[HSE06] WCrPb2O6 in Fm-3m: density of states within about 0.2 eV of the Fermi level = 0.161 states/eV per atom, spin polarisation near the Fermi level = -100 %, largest spin moment on one atom = 2.666 μB
[SevenNet-0 (machine-learned potential)] Zn5MnPt6 in Immm (remark: not the ground state): bulk modulus = 173 GPa
[r2SCAN+D3(BJ)] TaF3Br in C2/m: mean distance from the F site to its first shell of neighbours = 1.985 Å
[HSE06] NbNiNO in P4/nmm: formation energy = -0.70 eV/atom
[GLLB-SC] Pb3STe2 in Immm, +3% (010) biaxial strain (remark: doubtful): electron effective mass = 0.19 m_e
[PET-MAD-S 1.6 (machine-learned potential)] SnLi3 in Fm-3m: volume = 17.6 Å³/atom
[PET-OMAD-S+D3(BJ) (machine-learned potential)] Zn5MgS3Te3 in P3m1: lowest optical phonon at the zone centre (negative if imaginary) = 26.82 cm⁻¹
[HSE06] AlCr in Fd-3m: calculated band gap = 0.00 eV
[PBEsol] SrAg4CS in P-6m2: density of states within about 0.2 eV of the Fermi level = 0.246 states/eV per atom
[PBEsol] L10 PtFe (remark: without LO-TO splitting): highest zone-center phonon = 239 cm-1
[PBEsol] MgP2O6 in C2/m: volume = 11.4 Å³/atom
[rVV10] C6H12N2O8 in P-1: volume = 8.8 Å³/atom [experiment: volume = 8.99 Å³/atom (120 K, diffraction)]
[MS1] Zr3MgP in Pm-3m: density of states within about 0.2 eV of the Fermi level = 0.634 states/eV per atom
[LDA] Ba4Te3S in Pm-3m (remark: doubtful: it includes the strain energy of another functional's geometry): formation energy = -1.81 eV/atom
[PBEsol+U] UCs2O4 in Cmmm, +2% [100] uniaxial strain: calculated band gap = 2.84 eV
[rMGGAC] NCl in Fm-3m: density of states within about 0.2 eV of the Fermi level = 0.538 states/eV per atom, mean Fermi velocity = 11.73 10⁵ m/s
[GFN1-xTB (tight binding)] anatase (TiO2), -1% (001) biaxial strain: volume = 10.1 Å³/atom [experiment: unstrained TiO2 (I41/amd): volume = 11.17 Å³/atom (diffraction)]
[PBEsol] Li4EuP3 in P4/mmm: density of states within about 0.2 eV of the Fermi level = 0.490 states/eV per atom, spin polarisation near the Fermi level = 43.98 %, shear modulus (Hill average) = 38.57 GPa, Young's modulus (Hill average) = 91.12 GPa, elastic constant C11 = 104.5 GPa, elastic constant C12 = 28.09 GPa
[r2SCAN+rVV10] Ni3IrY2 in R-3m: density of states within about 0.2 eV of the Fermi level = 0.883 states/eV per atom
[r²SCAN] Zr4HfMoN6 in C2/m: volume = 13.4 Å³/atom
[LDA (VWN)] zinc-blende BeS in F-43m, +1% (001) biaxial strain: electron effective mass = 0.37 m_e
[TPSS] GaInS3 in P6_1: calculated smallest direct gap = 2.375 eV [experiment: band gap = 2.73 eV (imaging spectroscopic ellipsometry)]
[rev-vdW-DF2] NbHf3S8 in R-3m: density of states within about 0.4 eV of the Fermi level = 0.310 states/eV per atom
[mBEEF] MoCrB2 in Amm2: formation energy = -0.33 eV/atom